First-principles data

Ga4PAs3 (#25) by AM05 -> mean atomic volume 22.4 Å³ per atom
Zn2HgSeTe2 (#44) by Stillinger-Weber (force field) -> mean atomic volume 28.1 Å³ per atom
Al3BN4 (#215), (001) biaxial strain, ε = +2.4% by DFT-r2SCAN -> mean atomic volume 9.5 Å³ per atom
Ru2CaSrO6 (#121), [100] axis strained uniaxially by -1% by DFT (LDA) -> mean atomic volume 11.2 Å³ per atom
Mo4WS10 (#8), (100) biaxial strain, ε = +3% by PET-OMat-S+D3(BJ) (machine-learned potential) -> mean atomic volume 18.3 Å³ per atom
ReWO6 (#123), P = 3 GPa by PET-MAD-S 1.6 (machine-learned potential) -> mean atomic volume 13.2 Å³ per atom
TiTa2Nb2Ru5 (P4/mmm), -1.5% biaxial strain in the (001) plane by PET-MAD-S 1.6 (machine-learned potential) -> mean atomic volume 15.5 Å³ per atom
GeSi2C2 (R3m), at 6 GPa by DFT (LDA) -> mean atomic volume 11.6 Å³ per atom
SrBi2SnO6 (R32) by DFT-PBE -> mean atomic volume 17.3 Å³ per atom
ZrCu (#8), (010) biaxial strain, ε = +1.5% by DFT-PBE -> mean atomic volume 17.8 Å³ per atom
Cu2SeTe (#187), [0001] axis strained uniaxially by -1.6% by DFT (LDA) -> mean atomic volume 18.0 Å³ per atom
GaY3N4 (Pm) by DFT-PBEsol -> mean atomic volume 15.6 Å³ per atom
GeSi2C3 (#186) by DFT-PBE -> mean atomic volume 11.0 Å³ per atom
LaMnZn2 (P4/mmm), -3% uniaxial strain along [100] by DFT-PBEsol -> mean atomic volume 18.2 Å³ per atom
SnSi4Ge5 (R3m), +2% biaxial strain in the (11-20) plane by MACE-MPA-0 (machine-learned potential) -> mean atomic volume 23.7 Å³ per atom
InScN2 (#31), [001] axis strained uniaxially by +0.8% by MACE-MPA-0 (machine-learned potential) -> mean atomic volume 15.4 Å³ per atom
Co2Ta (#227), (111) biaxial strain, ε = -1% by EAM (force field) -> mean atomic volume 12.9 Å³ per atom; vs experiment: unstrained Co2Ta (Fd-3m): volume 12.59 Å³/atom (diffraction)
GeBiSbSe4 (#119), P = 3 GPa by DFT-PBEsol -> mean atomic volume 25.1 Å³ per atom
L12 Ni3Ge by optB88-vdW -> mean atomic volume 11.4 Å³ per atom
B3AlN2P2 (P3m1) by DFT-PBEsol -> mean atomic volume 10.1 Å³ per atom
half-Heusler NiTiSi by DFT-PBEsol -> mean atomic volume 14.0 Å³ per atom; vs experiment: NiTiSi (Pnma): volume 13.19 Å³/atom (diffraction)
SnSi4C5 (#160), [11-20] axis strained uniaxially by +3% by GFN1-xTB (tight binding) -> mean atomic volume 11.9 Å³ per atom
AlGaPAs (Pm) by DFT (LDA) -> mean atomic volume 21.1 Å³ per atom
cubic ZrO by DFT-PBE -> mean atomic volume 12.2 Å³ per atom; vs experiment: volume 12.33 Å³/atom (diffraction)
GaAlNAs (Pmm2), +2.25% biaxial strain in the (001) plane by PET-OMat-S (machine-learned potential) -> mean atomic volume 16.9 Å³ per atom
Re7Ta3 (#156), P = 6 GPa by DFT-PBEsol -> mean atomic volume 15.3 Å³ per atom
NiCr2P (#82) by DFT-PBE -> mean atomic volume 11.3 Å³ per atom
Ga2NiO4 (#160) by DFT-PBE -> mean atomic volume 10.6 Å³ per atom
NaLaTi2S6 (Amm2) by DFT-PBE -> mean atomic volume 22.0 Å³ per atom
PbAl2HfO6 (Imm2) by MACE-MPA-0 (machine-learned potential) -> mean atomic volume 11.0 Å³ per atom
NbVO4 (#14) by DFT-PBEsol -> mean atomic volume 10.8 Å³ per atom
AlGa6P2As5 (#160), [0001] axis strained uniaxially by +1% by SevenNet-0 (machine-learned potential) -> mean atomic volume 23.0 Å³ per atom